Computed values

BEEF-vdW gives ZnAl2O4 spinel a cell volume per atom of 10 Å³/atom. As measured, ZnAl2O4 (Fd-3m) has a volume of 9.44 Å³/atom (diffraction). BEEF-vdW gives Fe4O5 in Cmcm (remark: in its own antiferromagnetic order) a net magnetization of 0.0 μB/atom.